At the r2SCAN+rVV10 level, Sr(IO₃)₂ (space group P2₁, No. 4) shows a volume of 15.2 A^3/atom. Measurements on Sr(IO3)2 (P-1) find a volume of 16.06 Å³/atom (296 K, diffraction).
According to r2SCAN, Fe₂CoNi (space group P2/m, No. 10) has a volume of 11.4 A^3/atom.
According to r2SCAN, Co₃Be₄B₂ (space group P-62m, No. 189) has a volume of 7.7 A^3/atom.
According to r2SCAN, CaMnSiS₄ (space group I-4, No. 82) has a volume of 21.8 A^3/atom.
According to revTPSS, Sc2NiRu (space group Fm-3m) has a volume of 15.7 A^3/atom.
At the HSE06 level, CuHgGaGeTe₅ (space group C2, No. 5) shows a volume of 30.8 A^3/atom.
According to r2SCAN+rVV10, K₂PrSbS₄ (space group P-1, No. 2) has a volume of 27.5 A^3/atom.
According to r2SCAN, LiNbTe₂ (space group P6₃/mmc, No. 194) has a volume of 23.0 A^3/atom.
According to r2SCAN+D4, MoTe2 (space group C2/m) has a volume of 26.4 A^3/atom. Experimentally, MoTe2 (P63/mmc) has a volume of 24.96 Å³/atom (diffraction).
According to r2SCAN, ZnGeTeO6 (space group P321) has a volume of 10.3 A^3/atom.
According to r2SCAN, RbBa₃O₂ (space group Pmmn, No. 59) has a volume of 49.8 A^3/atom.
According to r2SCAN, Ca6Sn2NH (space group Fm-3m) has a volume of 23.6 A^3/atom.
According to HSEsol, CoFeSe2 (space group P-4m2) has a volume of 22.2 A^3/atom.
At the r2SCAN level, LiCaH3 (space group Pnma) shows a volume of 10.3 A^3/atom.
According to r2SCAN+rVV10, Sb(BO₃)(TeO₃) (space group P31c, No. 159) has a volume of 12.4 A^3/atom.
At the revTPSS level, AgGa4Al4 (space group I4/mmm) shows a volume of 16.5 A^3/atom.
According to r2SCAN, Tb₂ScNi₆Al₉ (space group P6/mmm, No. 191) has a volume of 15.4 A^3/atom.
According to r2SCAN, Sc₃CoRu₃In (space group R-3m, No. 166) has a volume of 16.1 A^3/atom.
According to r2SCAN, chalcopyrite BeSiAs2 (space group I-42d) has a volume of 19.0 A^3/atom.
According to r2SCAN+rVV10, LiMoAsO₄F₂ (space group P2₁2₁2, No. 18) has a volume of 12.1 A^3/atom.
At the PBE0 level, TmBO3 (space group P-62c) shows a volume of 12.4 A^3/atom. Measurements on TmBO3 (P63/mcm) find a volume of 10.88 Å³/atom (diffraction).
According to r2SCAN+U, NiRh2O4 (space group Imma) has a volume of 11.0 A^3/atom.
According to r2SCAN, TaON (space group Pmn2₁, No. 31) has a volume of 11.8 A^3/atom. In the lab, TaON (P21/c) shows a volume of 10.76 Å³/atom (diffraction).
According to r2SCAN, CrN₂ (space group P6₃/mmc, No. 194) has a volume of 7.8 A^3/atom.